Simulation summary

BaZrP2 (space group R-3m, rhombohedral) was studied in vdW-DF-C09, where its mean density of states in a window of roughly ±0.2 eV centred on EF equals 0.193 states/eV per atom and its ⟨vF⟩ equals 5.527 10⁵ m/s.

Zn3AsCl2I (space group Pm, monoclinic) was studied in GGA-PBEsol (remark: doubtful), where its mean high-frequency relative permittivity equals 5.292 and its zero-frequency electronic refractive index (directional average) equals 2.300.

Within HSE06+D3(BJ), Ti2NbTe2 (space group I4/mmm, tetragonal) (remark: without LO-TO splitting) is found to have a highest phonon wavenumber at q = 0 (without LO–TO splitting) of 281 1/cm.

Experimentally, SnSe2 (P-3m1) has a band gap of 1.21 eV (300 K, piezoreflectance). Within HISS+SOC, tin diselenide (space group Fd-3m, cubic) is found to have a calculated band-gap energy of 1.11 eV.

K3TlIn2I6 (space group Cm) was studied in GGA-PBEsol, where its longitudinal wave speed cL in a polycrystal equals 2.257 km/s, its aggregate shear-wave velocity VS equals 1.137 km/s and its elastic Debye temperature θD equals 109.2 K.

Ge5SSe2Te2 (space group R3m, rhombohedral) was studied in LDA, where its cell volume per atom equals 22.9 Å^3/atom.

KAcSeTe (space group R3m, rhombohedral) was studied in r²SCAN, where its formation enthalpy equals -1.93 eV per atom.

NaAlSnTeSe3 (space group P1, triclinic) was studied in GGA-PBEsol, where its cell volume per atom equals 30.5 Å^3/atom.